DFT results

| Compound | Space group | Case | Theory | Remark | c-axis lattice thermal conductivity at 300 K [W m⁻¹ K⁻¹] | lab value |
|---|---|---|---|---|---|---|
| 1T-HfS2 | P-3m1 | - | r2SCAN+D3(BJ) | doubtful: two programs disagree under rVV10 | 2.776 | - |
| BeAg2SnTe4 | I-42m | - | r2SCAN | doubtful: two programs disagree under PBEsol | 1.630 | - |
| Si2I | R-3m | - | r2SCAN+rVV10 | doubtful: two programs disagree under rev-vdW-DF2 | 1.255 | - |
| Zr2GeTiO8 | I-4 | - | r2SCAN | doubtful: two programs disagree under PBEsol | 4.391 | - |
| ordered Mg0.5Cd0.5Se | R3m | - | r2SCAN | doubtful | 6.810 | - |
| Mg3Cd3S5Se | P3m1 | - | PBEsol | doubtful | 4.494 | - |
| SnGeSi4 | I-4m2 | - | PBEsol | doubtful: two programs disagree under PBEsol | 24.28 | - |
| AlB2N2P | I-4m2 | [110] axis strained uniaxially by -3% | r2SCAN | doubtful | 48.13 | - |
| In4PAsSb2 | R3m | - | PBEsol | doubtful; metallic, and in good metals electrons carry most of the heat; the lattice part leaves out scattering by electrons, so may be too high | 5.433 | - |
| BTaO4 | I41/amd | - | PBEsol | doubtful | 53.97 | - |
| Ga4P2AsSb | P3m1 | - | r2SCAN | doubtful | 18.55 | - |
| PtS2 | P6_3mc | - | r2SCAN+D3(BJ) | doubtful: two programs disagree under rVV10 | 3.425 | PtS2 (P-3m1): thermal conductivity 85.6 W/(m K) (film, 4 nm, in the basal plane, 295 K, optothermal Raman) |
| AsSeBr | P3m1 | - | rev-vdW-DF2 | doubtful | 1.079 | - |
| KS | P-6m2 | - | r2SCAN | doubtful: two programs disagree under PBEsol | 1.005 | - |
| Ga2AlAs3 | P3m1 | under 2 GPa | PBEsol | doubtful: two programs disagree under PBEsol | 28.52 | - |
| Al3B2Sb5 | R3m | - | r2SCAN | doubtful: the k-mesh, or the interpolation on it, may be too coarse | 17.05 | - |
| Cd2Zn3S2Te3 | R3m | - | PBEsol | doubtful | 2.068 | - |
| ZnCdHg2Te4 | P-42m | - | r2SCAN | doubtful | 0.955 | - |
| 3R-WS2 | R3m | +4.5% shear strain between [1-100] and [11-20] | r2SCAN+D3(BJ) | doubtful: two programs disagree under rev-vdW-DF2 | 3.288 | unstrained WS2 (P63/mmc): thermal conductivity 2.9 W/(m K) (along c, 295 K, frequency-domain thermoreflectance) |
| ordered Ga0.6Al0.4As | R3m | - | PBEsol | doubtful: two programs disagree under PBEsol | 22.14 | - |
| Ga2Al3P2Bi3 | R3m | - | PBEsol | doubtful | 4.560 | - |
| MgZn4S5 | R3m | - | r2SCAN | doubtful | 13.63 | - |